Simulation summary

[optB86b-vdW] ordered Hf₀.₅Ti₀.₅SSe, sheet, -0.8% in-plane biaxial strain (remark: doubtful: the gap is so narrow that the bands may be crossed or inverted): calculated band gap = 0.06 eV
[rigid-ion Morse (force field)] ordered MgSn₀.₅Ge₀.₅O₃ [R3, No. 146] (remark: without LO-TO splitting): top zone-centre optical mode = 805 cm^-1
[PET-OMat-S (machine-learned potential)] sodium dysprosium sulfide (NaDyS₂) [R-3m, No. 166]: ΔHf = -1.86 eV/atom
[DFT-PBEsol] cubic SrSnO₃ [Pm-3m, No. 221]: calculated band gap = 0.87 eV [measured: SrSnO3 (Pnma): band gap = 4.1 eV]
[PBE+U] manganese copper gallium oxide (Mn₃Cu₃GaO₈) [C2/m, No. 12]: ΔHf = -1.42 eV/atom
[rSCAN] Ir2AgCuAl12 [P3m1]: DOS within ~0.4 eV of EF = 0.284 states/eV per atom
[WC] KAg3O2 [P-3m1]: calculated direct band gap = 1.391 eV
[DFT-PBE] GeHf₂N₄ [Pm, No. 6]: calculated band gap = 1.34 eV
[r²SCAN+rVV10] GaBP₂ [P-3m1, No. 164]: DOS within ~0.2 eV of EF = 0.283 states/eV per atom
[DFT-PBEsol] BAl₂AsSb₂ [Cm, No. 8]: transverse sound velocity vt of the polycrystalline aggregate = 3.027 km/s, ΘD (elastic) = 351.8 K
[PBE+U] Ni₃SnTeO₈ [Fdd2, No. 43]: a-axis length = 5.400 Å, unit cell dimension b = 10.22 Å, cell length c = 22.75 Å
[PET-OMAD-S (machine-learned potential)] cubic LaAlO3 [Pm-3m], at 12 GPa: V/N = 10.3 Å³ per atom [measured: LaAlO3 (Pm-3m) at ambient pressure: volume = 11.08 Å³/atom (diffraction)]
[PBEsol+D3] bütschliite K₂CaC₂O₆: directional harmonic mean hole mass ⟨1/mh*⟩⁻¹ = 2.132 m₀
[DFT-PBE] intermetallic Mg₂CoAg [P4/mmm, No. 123] (remark: doubtful): DOS within ~0.2 eV of EF = 0.562 states/eV per atom
[BLYP] Ta₆CN₂ [P312, No. 149]: DOS within ~0.2 eV of EF = 0.301 states/eV per atom
[GLLB-SC] ordered W₀.₅Mo₀.₅Se₁.₇₅Te₀.₂₅ [P3m1, No. 156], -4.5% biaxial strain parallel to (0001): directional harmonic mean hole mass ⟨1/mh*⟩⁻¹ = 0.666 m₀